DFT results

Ca2 Cd1 N1 (space group Cmcm) by r2SCAN => density 3.92 g cm⁻³, energy above the lowest-energy combination of other phases 1 meV atom⁻¹, cohesion energy 3.24 eV/atom, DOS at the Fermi level 0.38 per eV per atom
O6 Sc1 Y3 (space group Ia-3) by r2SCAN => net spin moment 0.0 μB/atom
C2 Th3 Tl1 (space group P63/mmc) by r2SCAN => mean atomic volume 24 Å3/atom
alpha-cristobalite SiO2 (space group P41212) by r2SCAN0 => computed smallest valence-to-conduction band separation at the same k-point 8.65 eV, density 2.31 g cm⁻³, energy above the lowest-energy combination of other phases -392 meV atom⁻¹; vs experiment: density = 2.26 g/cm³ (cristobalite, X-ray density, phase in fly ash sintered at 1200 C, X-ray diffraction); SiO2 (P42/mnm): optical gap = 8.75 eV (single crystal, 290 K, optical absorption threshold)